Calculated properties

In the lab, Ca2SiO4 (Pnma) shows a volume of 14.02 Å³/atom (diffraction). HSE06 gives calcio-olivine (dicalcium silicate) a volume of 13.8 Å³/atom.

Experimentally, In2O3 (Ia-3) has a volume of 12.94 Å³/atom (diffraction). r2SCANh predicts that cubic indium oxide has a volume of 13.0 Å³/atom.

r²SCAN gives Hf3CS3 (space group P21/m) a volume of 17.6 Å³/atom.

r²SCAN gives InAgGeSe4 (space group I-4) a volume of 26.7 Å³/atom.

r2SCAN+U gives UFeSr2O6 (space group P21/c) a volume of 13.8 Å³/atom.

r²SCAN predicts that Zr3HfBN3 (space group Pm-3m) has a volume of 12.5 Å³/atom.

r2SCAN+rVV10 predicts that Na2Ge(OH)6 (sodium hexahydroxogermanate) (space group P-3) has a volume of 8.6 Å³/atom.

r²SCAN predicts that Zr3ON (space group C2/m) has a volume of 14.4 Å³/atom.